r2SCAN meta-GGA gives the neutral point defect V_Zr in MnRh₂Zr (P4/mmm) (supercell of 32 atoms) (remark: not the ground state) a mean density of states in a window of roughly ±0.4 eV centred on EF of 0.361 states/eV per atom, a spin polarization around the Fermi energy of 3.40 %, a cell spin magnetic moment of 38.6 μB and a maximum spin magnetic moment on a single atom of 4.192 μB.
vdW-DF-C09 gives the (110) surface of AgLaMgY (P4mm) (film thickness 5.3 Å) a calculated electronic band gap of 0.0 eV.
r2SCAN+rVV10 predicts that Fe substituting for Cr (site 3 of 3) in MoCr7 (R-3m) (1 in 28) (remark: doubtful: the cells may be in different spin or electronic states, so their differences needn't come from the stated change) has a mean density of states in a window of roughly ±0.4 eV centred on EF of 0.257 states/eV per atom, a spin polarization around the Fermi energy of 5.26 %, a cell spin magnetic moment of 1.764 μB and a maximum spin magnetic moment on a single atom of 2.590 μB.
PET-OMat-S (machine-learned potential) predicts that Nb2Ru (P-3m1) has a formation energy from the elements of -0.2 eV/atom.
PBEsol+DMFT predicts that the (101) surface of BaFe₂O₆Sr₂ (I4/mmm) (film thickness 11.3 Å) (remark: not the ground state) has a largest persistent d-electron local moment in the paramagnet of 4.691 μB and an instantaneous d-shell moment (maximum over sites) of 4.720 μB.
DFT (PBEsol) gives the (100) surface of C₄Ta₃Ti (I4/mmm) (film thickness 8.8 Å) a mean density of states in a window of roughly ±0.2 eV centred on EF of 0.264 states/eV per atom.
When undoped K2HN3C3O3 (Cmcm) is measured, the optical gap is 4.94 eV (UV absorption cut-off edge). PBEsol+D3 gives a neutral C vacancy (site 1 of 2) in K2HN3C3O3 (Cmcm) (24-atom cell) a calculated largest eigenvalue gap in the neighborhood of the Fermi level of 3.253 eV and a calculated highest occupied to lowest unoccupied eigenvalue gap of 3.253 eV.
DFT (PBEsol) predicts that ordered Al₀.₅Ga₀.₅BiO₄ (Immm) has an atomic volume of 12 Å³ per atom.